First-principles data

PBE+D3(BJ) gives an ultrathin sheet of Pt₂SSe₂Te in P3m1 (N = 2 layers) an average nearest-neighbor distance ⟨dNN⟩ of 2.532 Å, a thickness between the outermost atoms of 17.32 Å and a mean interlayer spacing ⟨d⟩ of 9.706 Å.
HSE06@PBE gives the AlGaB₂N₄ (112̄0) surface in P3m1 (film 4.3 angstroms in thickness) an ionization potential of 5.87 eV.
PW91 predicts that PbBrI in P3m1 has a theoretical minimum direct band gap of 2.372 eV.
r²SCAN predicts that HfZr7C5N3 in Cm has a density ρ of 7.554 g/cm³, an average nearest-neighbor distance ⟨dNN⟩ of 2.308 Å, a unit-cell edge length a of 11.40 Å, a b of 6.589 Å, a unit-cell parameter c of 5.700 Å and a β angle of the conventional unit cell of 109.4 degrees.
PBE gives a neutral Ag vacancy in AuAgSr₂P₂ in P6̄m2 (24-site supercell, all Δμ = 0 relative to the elemental phases) a defect formation energy of 0.47 eV.
HSE06@PBE predicts that the (101) surface plane of CdIn₂Se₄ (cadmium indium selenide) in I4̄2m (film 5.2 angstroms in thickness) has a theoretical bandgap of 2.16 eV. When bulk CdIn2Se4 (P-42m) is measured, the band gap is 1.55 eV (photocurrent spectral response in a photoelectrochemical cell).
PET-OMAD-S (machine-learned potential) predicts that Cd3HgZnTe5 in R3m has a C44 of 12.64 GPa.
r²SCAN predicts that the (001) surface of Pb3SSe2 in Immm (19.6 Å film) has a theoretical minimum direct band gap of 0.567 eV.
r²SCAN predicts that a sheet of MoSeTe in P-3m1 (2 layers) has an electron affinity of 4.42 eV.
vdW-DF-cx gives a (11-20) film of HfSiC2 (about 10 Å thick (on the ordered crystal's own axes), with Ti for the outermost Hf) an ionization potential of 3.85 eV.
PBE predicts that a neutral Al vacancy (site 2 of 2) in thiogallate-type cadmium aluminum sulfide (35-site supercell, all Δμ = 0 relative to the elemental phases) (remark: doubtful: it includes the strain energy of another functional's geometry) has a defect formation energy of 6.26 eV.
LDA gives Ga₃B₃AsSb₅ in Cm a V/N of 21.4 Å³ per atom.
PBE gives the TiSi2-type titanium digermanide (001) surface (film 8.8 angstroms in thickness) a workfunction of 3.86 eV.
PBE predicts that In₃SbS₄ in I4̄3m has a V/N of 29.3 Å³ per atom.
PBEsol gives a sheet of CoNiO4 in P2/m (1 layer) a workfunction of 7.64 eV.
PBEsol gives the WNbGeSi₃ (010) surface in Amm2 (film 4.6 angstroms in thickness) a surface energy per unit area of 2.18 J/m^2.
PBEsol predicts that the (10-10) surface of ZrOs2 in P63/mmc (9.0 Å film) has a surface energy per unit area of 3.01 J/m^2.
HSEsol predicts that an ultrathin sheet of NbCrS₄ has a maximum spin magnetic moment on a single atom of 2.873 μB.
LDA gives a B-on-Ge substitution (next to 4 Ge) in SnGe₂ in P3m1 (substituted fraction x = 1/16) a ΔE_sub of 1.42 eV.
PBEsol gives a neutral Sr vacancy (7-fold site) in SnSr₂S₄ in Ama2 (28-site supercell, all Δμ = 0 relative to the elemental phases) a defect formation energy of 6.08 eV.
HSE06@PBE gives the wurtzite boron nitride (101̄0) surface (film 13.2 angstroms in thickness) a theoretical minimum direct band gap of 6.215 eV. In experiments on BN (hexagonal (layered), P63/mmc), the smallest direct gap is 6.42 eV (film, 300 K, photocurrent excitation spectroscopy).
LDA predicts that Ti3AlC in Pm-3m has an average DOS within approximately ±0.4 eV of the Fermi level of 0.677 states/eV per atom.
vdW-DF-cx predicts that In4AlP2As3 in I-4m2 has an average electron effective mass of 0.04 m0.
PBE+D4 predicts that the (101) surface plane of Bi₂O₂Te (bismuth oxytelluride) in I4/mmm (film 3.8 angstroms in thickness) has an ionization potential of 4.76 eV.